Computed values

DFT (PBEsol) run on rhombohedral CdSiF6 in R-3, #148 finished: electron effective mass m* = 0.59 mₑ
DFT-LDA run on Cd2HgS2Se in P1 (remark: doubtful: it includes the strain energy of another functional's geometry) finished: E_form = -0.38 eV per atom
rSCAN run on orthorhombic PbAsO2I in Cmcm, #63 finished: E_form = -1.16 eV per atom
r2SCAN+SOC run on tetragonal Hf3TiC2N2 in P4/mmm, #123 finished: volume per atom = 11.5 Å³ per atom
r2SCAN meta-GGA run on BaZn4GeSi2 in P4/mmm finished: volume per atom = 19.3 Å³ per atom
r2SCAN meta-GGA run on RhAsTe in P213 finished: volume per atom = 19.9 Å³ per atom
PET-OMat-S (machine-learned potential) run on orthorhombic Zn4SeTe3 in Cmmm, #65 finished: G_VRH = 26.06 GPa, E_Hill = 66.78 GPa, Poisson's ratio (Voigt–Reuss–Hill average) = 0.281, speed of sound (longitudinal, polycrystalline) = 3.631 km/s, shear sound speed (polycrystalline) = 2.003 km/s, elastic Debye temperature θD = 233.3 K
DFT (PBEsol) run on tetragonal AgCu2Al4 in I4/mmm, #139 finished: volume per atom = 15.3 Å³ per atom
DFT (PBEsol) run on wurtzite AlN in P63mc, #186, -2% [0001] uniaxial strain finished: total energy per atom referenced to zero strain = 3.991 meV atom⁻¹, tension-positive uniaxial stress = -5.908 GPa
SevenNet-l3i5 (machine-learned potential) run on orthorhombic ZnGaNO in Pca21, #29 finished: E_form = -0.97 eV per atom
optB88-vdW run on triclinic AgN2Te in P-1, #2 finished: reciprocal of the direction-averaged inverse hole effective mass = 0.603 mₑ, G_VRH = 3.64 GPa, E_Hill = 9.47 GPa, highest phonon frequency at q = 0 for the cell used in the calculation = 2316 cm^-1, Poisson's ratio (Voigt–Reuss–Hill average) = 0.302
r2SCAN meta-GGA run on orthorhombic RuW3CN3 in Amm2, #38 finished: volume per atom = 10.3 Å³ per atom
r2SCAN meta-GGA run on tetragonal Mn4Al3GaGe4 in I4mm, #107 finished: density of states N(E) averaged over approximately EF ± 0.4 eV = 0.360 states/eV per atom, spin polarization near the Fermi level = 31.70 %, maximum local spin moment = 2.630 μB
HSE06 hybrid DFT run on monoclinic Ta2Nb2W4B3C in Cm, #8 finished: computed bandgap energy = 0.00 eV
AM05 run on cubic IrRhZnGa in F-43m, #216 finished: volume per atom = 13.3 Å³ per atom
WC run on tetragonal ZrNi2Si2 in I4/mmm, #139 finished: volume per atom = 13.5 Å³ per atom; vs measured: volume 13.61 Å³/atom (diffraction)
MACE-MPA-0 (machine-learned potential) run on tetragonal NbVMo2 in P4/mmm, #123 finished: K0 = 242 GPa
r2SCAN meta-GGA run on tetragonal ZrAgAu in I4mm, #107, in the TiAgAu lattice finished: lowest ω_opt(Γ) (< 0 if imaginary) = 145.2 cm^-1
DFT (PBEsol) run on MoRh in P21/m (remark: doubtful: it relaxed to a cell whose proportions differ from the given one's by over 8%) finished: E_form = -0.22 eV per atom
r2SCAN+SOC run on Cr3Si-type Ti3Pt, P = 4.5 GPa finished: volume per atom = 15.4 Å³ per atom; vs measured: Ti3Pt (Pm-3n) at ambient pressure: volume 15.91 Å³/atom (diffraction)
vdW-DF3-opt2 run on rhombohedral Mg2HgZn2Te5 in R3m, #160 finished: computed lowest direct bandgap = 0.535 eV
HSE12 run on orthorhombic CuAg2SbTe4 in Cmmm, #65 finished: density of states N(E) averaged over approximately EF ± 0.4 eV = 0.372 states/eV per atom, highest phonon frequency at q = 0 for the cell used in the calculation = 143.2 cm^-1
PET-OMat-S (machine-learned potential) run on Cu3Ge in I4/mmm finished: energy relative to the Pm-3m phase = -4.60 meV atom⁻¹
r2SCAN+D3(BJ) run on SO2 in P212121, at 2 GPa finished: lattice parameter along the a axis = 4.000 Å, lattice parameter b = 5.436 Å, density = 2.367 g/cm³, mean nearest-neighbor separation = 1.442 Å, smallest first-neighbour distance of oxygen = 1.440 Å, maximum distance from O to its first-shell neighbors = 1.447 Å; vs measured: SO2 (phase not stated) at ambient pressure: density 1.928 g/cm³ (82 K)